First-principles data

[DFT-r2SCAN] Cs3V2O3(O2)F5 in P-1: mass density = 3.83 g/cm3, energy above the lowest-energy combination of other phases = 49 meV per atom, cohesive energy (E_coh) = 4.65 eV per atom
[DFT-r2SCAN] MgRh6Si4 in P-6m2: compression modulus = 214 GPa
[PBE+U] NiCr2O4 in I41/amd: formation energy = -2.0 eV per atom [experiment: NiCr2O4 (phase not stated): formation enthalpy = -342 kcal/mol, or -2.119 eV/atom (298 K)]
[DFT-HSE06] Rb₄RuO₅ in C2: magnetic moment = 0.0 Bohr magnetons per atom
[DFT-PBE] La4Pt5Bi in P4/m, no spin: mass density = 11.73 g/cm3, D(EF) = 0.50 per eV per atom
[DD-RSH-CAM] CaB₂S₄ in I4̄: computed Eg = 5.1 eV
[r²SCAN+rVV10] TaO₂Cl₂ in P2/c: mass density = 5.10 g/cm3, energy above the lowest-energy combination of other phases = 21 meV per atom, cohesive energy (E_coh) = 5.51 eV per atom
[DFT-r2SCAN] UMn₂Si₂ in I4/mmm: formation energy = -0.5 eV per atom
[DFT-r2SCAN] YPt2Ga in Cmcm: magnetic moment = 0.0 Bohr magnetons per atom
[DFT-PBE] ordered CeSb₀.₅P₀.₅ in R3̄m: formation energy = -1.3 eV per atom
[r²SCAN+rVV10] Th₂SnS₅ in Pbam: magnetic moment = 0.0 Bohr magnetons per atom
[r²SCAN+U] NaMnF₅ in C2/c: formation energy = -2.7 eV per atom
[DFT-r2SCAN] YCrP in P4/nmm: cell volume per atom = 18 Å³ per atom
[DFT-PBE] elpasolite Cs₂LiGdBr₆: computed minimum direct band gap = 2.09 eV
[the learned potential PET-MAD, at its own relaxed structure and not DFT's] NaCl (common salt) in C2/m: V0 (MLIP-relaxed structure) = 33.85 Å³ per atom, formation energy ΔEf with structures relaxed and evaluated by a machine-learned interatomic potential = -2.010 eV per atom, formation energy with respect to competing phases, with relaxations and energies from the same ML interatomic potential = 94 meV per atom [experiment: NaCl (Fm-3m): volume = 21.99 Å³/atom (293 K, diffraction); NaCl (phase not stated): formation enthalpy = -411.15 kJ/mol, or -2.1306 eV/atom (from reaction enthalpies via Hess's law)]
[DFT-r2SCAN] L12 NbRh₃: magnetic moment = 0.0 Bohr magnetons per atom
[DFT-r2SCAN] Na₅Cd₄Pb₁₁ in P4/mmm: cell volume per atom = 27 Å³ per atom
[DFT-PBE] K₂TeBr₆ (potassium hexabromotellurate(IV)) in P2₁/c: formation energy = -1.0 eV per atom
[DFT-r2SCAN] Tb2Pd7Au7 in P222 (remark: 4f moments left out): magnetic moment = 0.0 Bohr magnetons per atom
[DFT-r2SCAN] NaAg(CO₃)₂ in I4/m: magnetic moment = 0.0 Bohr magnetons per atom
[an optimally tuned hybrid (PBE-based)] Rb₂CuTaS₄ in Fddd: tuned fraction of short-range exact exchange = 29.0 %, spread Ω of the Wannier function used in the optimal tuning = 2.26 Å²
[DFT-PBE] Co₂Se₃S₁₂ in R3: formation energy = -0.1 eV per atom
[an optimally tuned hybrid (PBE-based)] Cs₃V₂O₅F₄ in P1: tuned fraction of short-range exact exchange = 32.5 %, spread Ω of the Wannier function used in the optimal tuning = 2.14 Å²
[DFT-r2SCAN] Rh₂B₃ in C2/m, no spin: shear modulus of elasticity = 82 GPa, E = 217 GPa
[r²SCAN+U] MnVO₃ in Cc: cell volume per atom = 10 Å³ per atom
[DFT-r2SCAN] La4Tc3O12 in R-3: mass density = 7.15 g/cm3, energy above the lowest-energy combination of other phases = -5 meV per atom, cohesive energy (E_coh) = 6.43 eV per atom
[DFT-r2SCAN] LiNi₄O₈ in Cm: magnetic moment = 0.0 Bohr magnetons per atom
[DFT-HSE06] BeAl₂O₄ (beryllium aluminium oxide) in R3̄m: computed minimum direct band gap = 8.55 eV, mass density = 3.72 g/cm3 [experiment: BeAl2O4 (Pnma): density = 3.69 g/cm³ (theoretical density); BeAl2O4 (chrysoberyl, Pnma): band gap = 9.0 eV (single crystal)]
[r²SCAN+U] BaVF₇ in P312: formation energy = -3.3 eV per atom
[DFT-r2SCAN] ScCoC₂ in Amm2: formation energy = -0.4 eV per atom
[r²SCAN+U] K₃NiF₆ (tripotassium hexafluoronickelate) in I4/m: formation energy = -2.6 eV per atom
[DFT-r2SCAN] Tc₂Al in I4/mmm: mass density = 8.87 g/cm3, energy above the lowest-energy combination of other phases = -112 meV per atom, cohesive energy (E_coh) = 5.83 eV per atom, D(EF) = 0.57 per eV per atom [experiment: density = 8.895 g/cm³ (X-ray)]